First-principles data

compound	space group	case	functional	volume [Å³ per atom]	experimental value
H8Fe3P2O12	P21/c	-	r²SCAN	8.9	volume 8.92 Å³/atom (4 K, diffraction)
inverse spinel Mg2TiO4	Imma	+3% biaxial strain in the (001) plane	GGA-PBEsol	10.9	-
PtFe15	Pm-3m, cubic	-0.5% uniaxial strain along [001]	GGA-PBEsol	11.3	-
LiSc4Ru2	R-3m, rhombohedral	-	HSE06	18.9	-